Computed values

| crystal | symmetry | system | theory | remark | result | measured |
|---|---|---|---|---|---|---|
| Au | Im-3m | - | SCAN | doubtful | density of states N(E) averaged over approximately E<sub>F</sub> ± 0.2 eV 0.272 states/eV per atom | - |
| hexagonal KCaLuH<sub>6</sub> (potassium calcium lutetium hydride) | P-6m2 | - | PBEsol | - | m<sub>e</sub>* 0.67 mₑ | - |
| trigonal Cd<sub>3</sub>Se<sub>2</sub>Te | P3m1 | biaxially strained by +3% in the (0001) plane | LDA | without LO-TO splitting | maximum zone-center phonon frequency (no LO-TO splitting) 192 1/cm | - |
| tetragonal Pb<sub>2</sub>ZrRuO<sub>6</sub> (lead zirconium ruthenium oxide) | I4mm | - | PBEsol | - | density of states N(E) averaged over approximately E<sub>F</sub> ± 0.2 eV 0.298 states/eV per atom; spin polarization around the Fermi energy -78.01 %; maximum atom-resolved spin moment 1.362 μ_B | - |
| Ruddlesden-Popper O<sub>4</sub>Sr<sub>2</sub>Ti | I4/mmm | - | LAK | - | harmonic mean of the directional hole effective masses 1.531 mₑ | - |
| orthorhombic ordered Sn<sub>0.25</sub>Si<sub>0.75</sub>O<sub>2</sub> | Fmm2 | - | r2SCAN | - | m<sub>e</sub>* 0.86 mₑ | - |
| orthorhombic Fe<sub>4</sub>Co<sub>3</sub>Ni intermetallic | Pmm2 | biaxially strained by +2% in the (010) plane | PBEsol | - | density of states N(E) averaged over approximately E<sub>F</sub> ± 0.2 eV 1.079 states/eV per atom; spin polarization around the Fermi energy -61.54 %; maximum atom-resolved spin moment 2.556 μ_B; mean in-plane stress (negative in compression) 7.634 GPa | - |
| MgZnO2 | R3m | +1% biaxial strain in the (10-10) plane | PBE0@PBE | - | calculated direct gap E<sub>g</sub>,dir 4.006 eV | MgZnO2 (alloy, P63mc): band gap = 4.5 eV (film) |
| InGaAlN3 | Cc | +0.8% uniaxial strain along [010] | PET-OMAD-S (machine-learned potential) | - | volume 12.3 A^3/atom | - |
| BiInBr<sub>6</sub> (bismuth indium bromide) | - | nanosheet, +2.4% in-plane biaxial strain | PBEsol | - | valence band maximum below the vacuum level 7.17 eV | - |
| Li2MnO2 | P-3m1 | +0.5% uniaxial strain along [0001] | SCAN | - | net magnetic moment μ 1.00 μ_B/atom | - |
| Ta3Mo | P4/mmm | -2.25% biaxial strain in the (001) plane | r2SCAN | - | density of states N(E) averaged over approximately E<sub>F</sub> ± 0.2 eV 1.012 states/eV per atom | - |